DFT-PBEsol run on lanthanum copper oxyselenide [P4/nmm], -1% (110) biaxial strain finished: unit-cell parameter a = 4.013 angstrom, cell parameter along the c axis = 8.556 angstrom, crystal density = 7.168 g/cm^3, mean nearest-neighbour distance = 2.414 angstrom, shortest Se–neighbor distance in the first coordination shell = 2.476 angstrom, distance from Se to its farthest first-shell neighbor = 2.476 angstrom [lab value: unstrained LaCuOSe (P4/nmm): a = 4.067, c = 8.797 Å (powder, X-ray diffraction)]
DFT-r2SCAN run on Ru3IrO8 [C2/m], -1.5% (001) biaxial strain finished: unit-cell parameter a = 8.837 angstrom, length of lattice vector b = 6.173 angstrom, cell parameter along the c axis = 4.583 angstrom, crystal density = 8.282 g/cm^3, mean nearest-neighbour distance = 1.942 angstrom, shortest Ru–neighbor distance in the first coordination shell = 1.937 angstrom
PBE+U run on Ba2CoP2O8 [C2/m] finished: unit-cell parameter a = 12.26 angstrom, length of lattice vector b = 5.241 angstrom, cell parameter along the c axis = 6.970 angstrom, interaxial angle β in the conventional cell = 105.3 degrees
DFT-PBEsol run on HfZr2N3 [P-3m1] finished: unit-cell parameter a = 3.204 angstrom, cell parameter along the c axis = 7.866 angstrom, crystal density = 9.571 g/cm^3, mean nearest-neighbour distance = 2.252 angstrom
PBE+D3(BJ) run on sodium tetrahydroxyborate [P21/c], at a pressure of 2 GPa finished: unit-cell parameter a = 6.044 angstrom, length of lattice vector b = 10.01 angstrom, cell parameter along the c axis = 5.826 angstrom, crystal density = 2.088 g/cm^3, mean nearest-neighbour distance = 1.167 angstrom, shortest Na–neighbor distance in the first coordination shell = 2.259 angstrom [lab value: NaH4BO4 (P21/c): a = 6.143 Å (X-ray diffraction, on the paper's own axes); NaH4BO4 (P-1) at ambient pressure: density = 1.909 g/cm³ (printed as specific gravity)]
DFT-PBEsol run on Ti3TaSi8 [Cm], uniaxial strain ∥ [010]: +1.2% finished: unit-cell parameter a = 7.005 angstrom, length of lattice vector b = 7.241 angstrom, cell parameter along the c axis = 6.924 angstrom, crystal density = 5.368 g/cm^3, mean nearest-neighbour distance = 2.498 angstrom, shortest Ta–neighbor distance in the first coordination shell = 2.598 angstrom
DFT-r2SCAN run on Al2AsSb [P-4m2] finished: unit-cell parameter a = 4.191 angstrom, cell parameter along the c axis = 5.933 angstrom, crystal density = 3.995 g/cm^3, mean nearest-neighbour distance = 2.536 angstrom
r²SCAN+D3(BJ) run on In2Ga2SSe3 [P3m1], +2% (0001) biaxial strain finished: unit-cell parameter a = 3.917 angstrom, cell parameter along the c axis = 16.15 angstrom, crystal density = 4.938 g/cm^3, mean nearest-neighbour distance = 2.537 angstrom, shortest Ga–neighbor distance in the first coordination shell = 2.434 angstrom, distance from Ga to its farthest first-shell neighbor = 2.505 angstrom
DFT-PBE run on IrCuAl6 [P-6m2], at a pressure of 1.5 GPa finished: unit-cell parameter a = 4.322 angstrom, cell parameter along the c axis = 7.632 angstrom, crystal density = 5.616 g/cm^3, mean nearest-neighbour distance = 2.497 angstrom, shortest Ir–neighbor distance in the first coordination shell = 2.496 angstrom, distance from Ir to its farthest first-shell neighbor = 2.828 angstrom
DFT-PBE run on Pb5S4Se [R-3m] finished: unit-cell parameter a = 4.277 angstrom, cell parameter along the c axis = 52.39 angstrom, crystal density = 7.462 g/cm^3, mean nearest-neighbour distance = 3.016 angstrom, shortest Se–neighbor distance in the first coordination shell = 3.087 angstrom, distance from Se to its farthest first-shell neighbor = 3.087 angstrom
DFT-PBEsol run on Bi2RuVO6 [P4/mmm] finished: unit-cell parameter a = 5.439 angstrom, cell parameter along the c axis = 3.984 angstrom, crystal density = 9.384 g/cm^3, mean nearest-neighbour distance = 2.081 angstrom, shortest Bi–neighbor distance in the first coordination shell = 2.719 angstrom, distance from Bi to its farthest first-shell neighbor = 2.769 angstrom
DFT-PBEsol run on TiSi2C3 [P3m1], -2.25% (0001) biaxial strain finished: unit-cell parameter a = 3.078 angstrom, cell parameter along the c axis = 15.83 angstrom, crystal density = 3.581 g/cm^3, mean nearest-neighbour distance = 1.892 angstrom, shortest Ti–neighbor distance in the first coordination shell = 1.956 angstrom, distance from Ti to its farthest first-shell neighbor = 2.074 angstrom
DFT-PBE run on Ba2TiSnO6 [Pmm2] finished: unit-cell parameter a = 4.101 angstrom, length of lattice vector b = 8.147 angstrom, cell parameter along the c axis = 4.177 angstrom, crystal density = 6.392 g/cm^3, mean nearest-neighbour distance = 2.149 angstrom, shortest Ba–neighbor distance in the first coordination shell = 2.831 angstrom
DFT-PBE run on Ag2ZnPbS4 [I-42m] finished: unit-cell parameter a = 5.696 angstrom, cell parameter along the c axis = 12.01 angstrom, crystal density = 5.255 g/cm^3, mean nearest-neighbour distance = 2.445 angstrom, shortest S–neighbor distance in the first coordination shell = 2.375 angstrom, distance from S to its farthest first-shell neighbor = 2.607 angstrom
DFT-PBEsol run on CdCuZnTe3 [Imm2], +1% uniaxial strain along [010] finished: unit-cell parameter a = 4.279 angstrom, length of lattice vector b = 4.352 angstrom, cell parameter along the c axis = 18.43 angstrom, crystal density = 6.041 g/cm^3, mean nearest-neighbour distance = 2.609 angstrom, shortest Cd–neighbor distance in the first coordination shell = 2.785 angstrom
DFT-PBE run on GdCo2Si2 [I4/mmm], uniaxial strain ∥ [001]: +2.4% finished: unit-cell parameter a = 3.870 angstrom, cell parameter along the c axis = 10.04 angstrom, crystal density = 7.314 g/cm^3, mean nearest-neighbour distance = 2.430 angstrom, shortest Gd–neighbor distance in the first coordination shell = 3.032 angstrom, distance from Gd to its farthest first-shell neighbor = 3.170 angstrom [lab value: unstrained GdCo2Si2 (tetragonal ThCr2Si2 type, I4/mmm): a = 3.911, c = 9.803 Å (powder X-ray diffraction)]
DFT-PBEsol run on 2H-barium manganite [P63/mmc], at a pressure of 4.5 GPa (remark: not the ground state) finished: unit-cell parameter a = 5.579 angstrom, cell parameter along the c axis = 4.794 angstrom, crystal density = 6.175 g/cm^3, mean nearest-neighbour distance = 2.072 angstrom, shortest Ba–neighbor distance in the first coordination shell = 2.793 angstrom, distance from Ba to its farthest first-shell neighbor = 2.972 angstrom [lab value: BaMnO3 (hexagonal, P63/mmc) at ambient pressure: a = 5.694, c = 4.806 Å; BaMnO3 (β, hexagonal, P63/mmc) at ambient pressure: density = 6.11 g/cm³ (X-ray density)]
DFT-PBEsol run on Al4PAs2Sb [R3m], uniaxial strain ∥ [0001]: +1% finished: unit-cell parameter a = 4.053 angstrom, cell parameter along the c axis = 40.32 angstrom, crystal density = 3.564 g/cm^3, mean nearest-neighbour distance = 2.462 angstrom, shortest Sb–neighbor distance in the first coordination shell = 2.581 angstrom, distance from Sb to its farthest first-shell neighbor = 2.667 angstrom
rev-vdW-DF2 run on MnPTe3 [C2/m] finished: unit-cell parameter a = 7.318 angstrom, length of lattice vector b = 11.16 angstrom, cell parameter along the c axis = 6.854 angstrom, crystal density = 5.942 g/cm^3, mean nearest-neighbour distance = 2.493 angstrom, interaxial angle β in the conventional cell = 110.6 degrees
DFT-r2SCAN run on Hf4ZrN5 [I4/mmm], +1% (001) biaxial strain finished: unit-cell parameter a = 3.230 angstrom, cell parameter along the c axis = 22.57 angstrom, crystal density = 12.35 g/cm^3, mean nearest-neighbour distance = 2.244 angstrom, shortest Hf–neighbor distance in the first coordination shell = 2.230 angstrom, distance from Hf to its farthest first-shell neighbor = 2.284 angstrom
rVV10 run on tin selenide [Cmcm] finished: unit-cell parameter a = 4.324 angstrom, length of lattice vector b = 12.00 angstrom, cell parameter along the c axis = 4.348 angstrom, crystal density = 5.819 g/cm^3, mean nearest-neighbour distance = 2.766 angstrom, shortest Se–neighbor distance in the first coordination shell = 2.766 angstrom [lab value: SnSe (orthorhombic, Pnma): density = 6.174 g/cm³]
DFT-PBE run on Ti6GaPb [P-6m2] finished: unit-cell parameter a = 5.850 angstrom, cell parameter along the c axis = 4.737 angstrom, crystal density = 6.673 g/cm^3, mean nearest-neighbour distance = 2.888 angstrom, shortest Ga–neighbor distance in the first coordination shell = 2.899 angstrom, distance from Ga to its farthest first-shell neighbor = 2.925 angstrom
DFT-r2SCAN run on SiGeP2O [P21], +1.5% (010) biaxial strain finished: unit-cell parameter a = 6.061 angstrom, length of lattice vector b = 5.930 angstrom, cell parameter along the c axis = 6.137 angstrom, crystal density = 3.010 g/cm^3, mean nearest-neighbour distance = 1.922 angstrom, shortest Ge–neighbor distance in the first coordination shell = 1.831 angstrom
DFT-PBEsol run on Sc2GaAlN4 [P3m1], +1.6% (0001) biaxial strain finished: unit-cell parameter a = 3.370 angstrom, cell parameter along the c axis = 20.64 angstrom, crystal density = 3.971 g/cm^3, mean nearest-neighbour distance = 1.980 angstrom, shortest N–neighbor distance in the first coordination shell = 1.871 angstrom, distance from N to its farthest first-shell neighbor = 2.131 angstrom